Calculated properties

Calculations on hexagonal Ga2Ir3La (P6/mmm) with r2SCAN meta-GGA yield a volume of 17.7 Å³ per atom.
With GGA-PBE, we obtain for Rh on Rh(100), at 620 K and 0.5 ML/s a terrace barrier of 0.912 eV and a descent barrier of 1.21 eV.
Calculations on the F(O) defect in orthorhombic Na4O4Si (Cmcm) with the study of a defect in HSE06 (on r2SCAN's structures) yield a donor level below the conduction-band bottom, by HSE06 of 0.46 eV, a defect's acceptor level by HSE06, above the valence-band top of 4.38 eV and a defect's deepest level by HSE06, from the nearer band edge of 0.46 eV.
With VASP (mBJ), we obtain for Ga4As3P (0.64 µm, 1e15 cm⁻³ doping) a breakdown voltage of 27.5 V, an electrons' drift velocity at breakdown of 0.531 10⁷ cm/s and a field at which holes ionise 10⁴ times per cm of 0.407 MV/cm.
Calculations on Ca5Pt2Sb (I4/mcm) with r2SCAN meta-GGA yield a density of 5.38 g/cm³, an energy above competing phases of 12 meV/atom, a cohesive energy of 4.01 eV/atom and a states at Fermi level of 0.55 per eV per atom.
Calculations on orthorhombic BiIO2Sr (Cmcm) with r2SCAN meta-GGA yield an electronic permittivity by r2SCAN of 4.46.
Calculations on EuNiP (P-6m2) with r2SCAN meta-GGA yield an energy of formation of -1.08 eV per atom.
With r2SCAN meta-GGA, we obtain for the (211) facet of cubic Al12Re (Im-3) a work function of 4.16 eV.
With VASP (PBEsol with hybrid band edges), we obtain for ZnTe doped to 10^17 cm⁻³ with lithium, grown at 800 °C in 10^−1 bar of hydrogen with the anion chemical potential a fraction 1 of the way from the anion-poor to the anion-rich limit, and subsequently annealed at 500 °C a log10 of the holes per cm³ of 17.35, a log10 of the solubility per cm³ of 20.68 and a supersaturation of -0.814 eV.
Calculations on monoclinic Au2Br6Zr (C2/m) with r2SCAN+rVV10 yield an energy of formation of -0.85 eV per atom.
With r2SCAN meta-GGA, we obtain for hexagonal AgSnY (P6_3mc) a volume of 23.8 Å³ per atom.
Calculations on hexagonal Cl3La (P6_3/m) (face: (0 0 1)) with a learned potential, on slabs that it relaxed and DFT didn't yield a mean surface energy of the equilibrium shape, from slabs that a learned potential relaxed and DFT didn't of 0.33 J/m², a share of the equilibrium shape on its main form of face, from slabs that a learned potential relaxed and DFT didn't of 59 %, a flatness of the equilibrium shape, from slabs that a learned potential relaxed and DFT didn't of 1, an elongation of the equilibrium shape, from slabs that a learned potential relaxed and DFT didn't of 1.56, a sphericity of the equilibrium shape, from slabs that a learned potential relaxed and DFT didn't of 0.91 and a share of the equilibrium shape on {001}, from slabs that a learned potential relaxed and DFT didn't of 0.0 %.
With LDA against the same mixture relaxed again, we obtain for SrPr3Ni4 (P21/m) (compare: mixture) an energy in LDA above the mixture of its competing phases of 43 meV per atom.
Experiment gives Pb3U (Pm-3m) an ordered moment of 1.7 μB (polycrystal, for U, 4.2 K, powder neutron diffraction). With r2SCAN meta-GGA, we obtain for cubic Pb3U (Pm-3m) a largest atomic moment of 2.77 μB, a magnetisation of 0.00 T, a size of the spin polarisation at Fermi level of 0.0 % and a lead of parallel spins over the best other order of -428 meV per magnetic atom.
With r2SCAN meta-GGA, we obtain for orthorhombic BaO4Tm2 (Pnma) a density of 8.59 g/cm³ and an energy above competing phases of -11 meV/atom.
With r2SCAN meta-GGA, we obtain for the He(i) defect in orthorhombic La3Ni4Si4 (Immm) a binding energy of one added He atom of -1.30 eV, a volume that one added He atom takes up of 3.7 Å³ and a change of the cell's net moment with one He atom added of 0.00 μB.
Calculations on the (110) facet of cubic LaLiSn (F-43m) with GGA-PBE yield a surface energy of 0.60 J/m².
Calculations on the (010) surface of CaLaGe3 (Cmcm) with r2SCAN meta-GGA yield a work function of 2.25 eV.
Calculations on Cu Σ5(310) with Zr with our DFT code (PBE) yield a work of separation of 3.25 J/m², a segregation energy of -1.63 eV per solute, a segregation energy of the least bound solute of -1.63 eV and a boundary expansion of 1.13 Å.
With VASP (PBE), we obtain for C-face 3C-SiC(111) terminated with 2/3 H and 1/3 Br a grafting energy of 0.252 eV per site, an ionisation potential of 5.35 eV and an electron affinity of 4.00 eV.
With r2SCAN+rVV10, we obtain for trigonal ordered Ga0.5Al0.5 (P3m1) a net moment of 0.00 μB per atom.
With r2SCAN+rVV10, we obtain for trigonal CNb2Se2 (P3m1) a net moment of 0.00 μB per atom.
With HSE06 hybrid DFT, we obtain for pre-perovskite O3PbTi (I4/m) a calculated least direct gap of 3.45 eV.
With VASP (PBE), we obtain for (2/3 ML As + 1/3 ML P)/Si(111) under an applied strain of +0.7% a grafting energy of -0.316 eV per site, an ionisation potential of 5.25 eV and an electron affinity of 4.72 eV.
Calculations on tetragonal IO2PbSb (I4mm) with rev-vdW-DF2 yield a net moment of 0.00 μB per atom.
With r2SCAN meta-GGA, we obtain for BiCd2O2(PO4) (Pna21) an energy of formation of -1.80 eV per atom.
With r2SCAN meta-GGA, we obtain for rhombohedral AuF6Na (R-3) a density of 4.86 g/cm³, an energy above competing phases of -182 meV/atom and a cohesive energy of 2.85 eV/atom.
With r2SCAN+rVV10, we obtain for the (211) surface of AcPt3S4 (Pm-3n) (another cut) a surface energy of 1.10 J/m².
With a hybrid's calculation of manganese's light (HSE06 ΔSCF on r2SCAN+U's structure, scaled to measurement), we obtain for CdTa(BF4)F6 (P21/c) an energy of Mn²⁺'s emission of 2.57 eV.
Calculations on the carbon defect in Al9Ga27N36 with VASP (PBE+U) yield a level above the valence edge of 1.055 eV, a barrier to hole capture of 0.251 eV and a DLTS peak temperature of 488 K.
With r2SCAN meta-GGA, we obtain for orthorhombic BeCLuOs2 (Cmcm) a net moment of 0.00 μB per atom.
With GGA-PBE, we obtain for tetragonal PtW (P4/mmm) a volume of 15.6 Å³ per atom.